{"compound": "Te (tellurium)", "space_group": "Pm3̄m", "system": "at 1.5 GPa", "method": "DFT-r2SCAN", "volume [Å³/atom]": 31.6, "expt.": "Te (P3121) at ambient pressure: volume 33.94 Å³/atom (diffraction)"}
{"compound": "TaFe6Ga", "space_group": "P4/mmm", "method": "DFT-PBEsol", "volume [Å³/atom]": 12.0}
{"compound": "SrCr₇O₁₂", "space_group": "Im3̄", "method": "MACE-MPA-0 (machine-learned potential)", "volume [Å³/atom]": 10.5}
{"compound": "LaIn₂BiTe₄", "space_group": "P2/m", "method": "DFT-r2SCAN", "volume [Å³/atom]": 35.9}
{"compound": "MgCd₄Se₅", "space_group": "I4̄", "method": "DFT (LDA)", "volume [Å³/atom]": 27.4}
{"compound": "Hf₄MoN₄", "space_group": "I4/m", "method": "DFT-r2SCAN", "volume [Å³/atom]": 12.3}
{"compound": "Fe₂Pt", "space_group": "P3̄m1", "method": "DFT-HSE06", "volume [Å³/atom]": 13.9}
{"compound": "AgP₃O₈", "space_group": "C2/m", "method": "MACE-MPA-0 (machine-learned potential)", "volume [Å³/atom]": 13.3}
{"compound": "Al₂PAs", "space_group": "P4̄m2", "method": "GFN1-xTB (tight binding)", "volume [Å³/atom]": 21.4}
{"compound": "CdIn₂SnAs₃P", "space_group": "P1", "method": "DFT-r2SCAN", "volume [Å³/atom]": 27.7}
{"compound": "Au6CuAl2", "space_group": "C2/m", "system": "+3.6% biaxial strain in the (001) plane", "method": "MACE-MPA-0 (machine-learned potential)", "volume [Å³/atom]": 17.5}
{"compound": "YCuP₂S₆", "space_group": "P3̄1c", "method": "rev-vdW-DF2", "volume [Å³/atom]": 21.3}
{"compound": "CoIr₂Ge₄", "space_group": "C2/m", "method": "DFT-PBEsol", "volume [Å³/atom]": 14.9}
{"compound": "C₁₈H₄Cl₄P₄S₄", "space_group": "P1̄", "method": "rVV10", "volume [Å³/atom]": 15.1}
{"compound": "V₃Mo₂Cr₄", "space_group": "P3̄m1", "method": "PET-OMat-S (machine-learned potential)", "volume [Å³/atom]": 13.1}
{"compound": "TiNbSn₂As₂", "space_group": "P4mm", "system": "+4.5% biaxial strain in the (001) plane", "method": "DFT-r2SCAN", "volume [Å³/atom]": 21.3}
{"compound": "SrB₆ (strontium hexaboride)", "space_group": "Pm3̄m", "system": "-0.75% uniaxial strain along [110]", "method": "DFT-PBEsol", "volume [Å³/atom]": 10.3}
{"compound": "BaSrCeFeO6", "space_group": "F-43m", "method": "MACE-MPA-0 (machine-learned potential)", "volume [Å³/atom]": 14.6}
{"compound": "CoNiCu₂", "space_group": "P6̄m2", "method": "DFT-HSE06", "remark": "doubtful", "volume [Å³/atom]": 11.8}
{"compound": "Co₆PdNi", "space_group": "Pmm2", "method": "PET-OMat-S (machine-learned potential)", "volume [Å³/atom]": 11.5}
{"compound": "β-lithium orthotantalate", "system": "+1% uniaxial strain along [001]", "method": "DFT-HSE06", "volume [Å³/atom]": 9.4, "expt.": "unstrained Li3TaO4 (C2/c): volume 9.43 Å³/atom (293 K, diffraction)"}
{"compound": "MoCl6", "space_group": "P-31m", "method": "HSE06+D3", "volume [Å³/atom]": 27.2}
{"compound": "MnNiZn₄Cd₂", "space_group": "P4/mmm", "method": "DFT-PBEsol", "volume [Å³/atom]": 14.6}
{"compound": "HfFe4Al8", "space_group": "I4/mmm", "system": "at 5 GPa", "method": "DFT-PBEsol", "volume [Å³/atom]": 13.2}
{"compound": "rocksalt potassium hydride", "method": "DFT-PBEsol", "volume [Å³/atom]": 22.0, "expt.": "volume 23.15 Å³/atom (diffraction)"}
{"compound": "MgCdSTe", "space_group": "R3m", "method": "PET-MAD-S 1.6 (machine-learned potential)", "volume [Å³/atom]": 28.9}
{"compound": "O1-NiO2", "space_group": "P-3m1", "system": "+1.6% uniaxial strain along [1-100]", "method": "r2SCAN+D3(BJ)", "volume [Å³/atom]": 9.8}
{"compound": "WMoIrRh", "space_group": "Pmmm", "method": "PET-OMat-S (machine-learned potential)", "volume [Å³/atom]": 15.0}
{"compound": "Hf₂ZrO", "space_group": "Cc", "method": "DFT (LDA)", "volume [Å³/atom]": 16.5}
{"compound": "AlGaN2", "space_group": "P3m1", "system": "P3m1 order with 25% unlike pairs", "method": "PET-MAD-S 1.6+D3(BJ) (machine-learned potential)", "volume [Å³/atom]": 10.8}
{"compound": "Zr₈C₄O", "space_group": "P4̄m2", "system": "+1.5% biaxial strain in the (001) plane", "method": "DFT-r2SCAN", "volume [Å³/atom]": 16.2}
{"compound": "Ta8Ge", "space_group": "I4/mmm", "method": "r2SCAN+SOC", "volume [Å³/atom]": 17.7}